Simulation summary

Q: What does HSE06+D3(BJ) give for a neutral Zr-on-Sn antisite (site 2 of 2) in Hf2ZrSn2S10 (Cm) (30-atom cell)?
A: The computed largest gap near E_F is 1.281 eV and the computed HOMO-LUMO gap is 1.281 eV.

Task: estimate the DD-r2SCANH result for a sulfur dopant on an oxygen site (S_O) (next to 3 Ga) in Ga2 In1 O6 Sc1 (No. 8) (1/18 substitution).
Answer: computed largest gap near E_F 4.400 eV and computed HOMO-LUMO gap 4.400 eV

Task: estimate the HLE16 result for a neutral Se vacancy (site 1 of 2) in Pb6S2Se3Te (P-3m1) (48-atom cell).
Answer: computed largest gap near E_F 0.788 eV and computed HOMO-LUMO gap 0.788 eV

Q: What does LDA give for a silicon dopant on a gallium site (Si_Ga) (site 2 of 2) in ordered Sc₀.₃₇₅In₀.₃₇₅Ga₀.₂₅N (No. 10) (1/4 substitution)?
A: The computed largest gap near E_F is 0.769 eV and the computed HOMO-LUMO gap is 0.000 eV.

Q: What does DD-RSH-CAM give for a phosphorus dopant on an oxygen site (P_O) (site 2 of 2) in B2 K3 O6 Y1 (No. 58) (1/24 substitution) (remark: doubtful)?
A: The computed largest gap near E_F is 4.217 eV.

Task: estimate the N12 result for a nitrogen dopant on a carbon site (N_C) (site 6 of 7) in C7 Si5 Ti2 (No. 160) (3.57% N doping).
Answer: computed largest gap near E_F 0.945 eV and computed HOMO-LUMO gap 0.000 eV

When undoped Se (hexagonal selenium, P3121) is measured, the band gap is 1.8 eV (quoted experimental value).
Task: estimate the DD-RSH-CAM result for a neutral selenium vacancy (V_Se) (site 4 of 4) in Se (No. 19) (supercell of 32 atoms).
Answer: computed largest gap near E_F 2.564 eV and computed HOMO-LUMO gap 2.564 eV

When undoped SiC (21R, R3m) is measured, the band gap is 2.86 eV (4.2 K, indirect, exciton gap (exciton binding energy not added)).
Task: estimate the mBEEF result for an antimony dopant on a silicon site (Sb_Si) (site 2 of 7) in 21R-SiC (3.57% Sb doping).
Answer: computed largest gap near E_F 2.095 eV and computed HOMO-LUMO gap 0.000 eV

Q: What does r2SCAN+D4 give for a neutral indium self-interstitial (Inᵢ) in ordered In₀.₂Al₀.₈As₀.₈Sb₀.₂ (No. 160) (supercell of 40 atoms)?
A: The computed largest gap near E_F is 0.364 eV and the computed HOMO-LUMO gap is 0.000 eV.

Q: What does PBEsol+D3 give for As substituting for S (site 2 of 3) in Ba2Sn3S8 (C2/m) (1 in 16)?
A: The computed largest gap near E_F is 0.233 eV and the computed HOMO-LUMO gap is 0.233 eV.

Measurements on undoped Cu3PSe4 (Pmn21) find a band gap of 1.4 eV (powder, 295 K, diffuse reflectance).
Q: What does HSE06 give for a B dopant on a Cu site (site 2 of 2) in enargite-type Cu3PSe4 (x_B = 8.33%)?
A: The computed largest gap near E_F is 0.564 eV and the computed HOMO-LUMO gap is 0.331 eV.

As measured, PbS (Fm-3m) has a band gap of 0.4 eV (galena).
Task: estimate the HSE06 result for galena (PbS).
Answer: computed largest gap near E_F 0.829 eV and computed HOMO-LUMO gap 0.829 eV

Q: What does MN12-SX give for a palladium dopant on a germanium site (Pd_Ge) in Ge1 O4 Sr2 (No. 14) (1/4 substitution) (remark: doubtful)?
A: The computed largest gap near E_F is 2.201 eV.

Q: What does HSE06 give for ordered Sn₀.₃₇₅Ge₀.₆₂₅Se₀.₃₇₅Te₀.₆₂₅ (No. 6)?
A: The computed largest gap near E_F is 0.330 eV and the computed HOMO-LUMO gap is 0.330 eV.

Q: What does WC give for a neutral silicon self-interstitial (Siᵢ) in O8 Si3 Ti1 (No. 143) (supercell of 36 atoms)?
A: The computed largest gap near E_F is 2.554 eV and the computed HOMO-LUMO gap is 1.095 eV.

Q: What does HSE06 give for a tin dopant on an indium site (Sn_In) (site 1 of 3) in ordered In₀.₃₇₅Ga₀.₅Al₀.₁₂₅Sb (No. 6) (1/6 substitution)?
A: The computed largest gap near E_F is 0.315 eV and the computed HOMO-LUMO gap is 0.000 eV.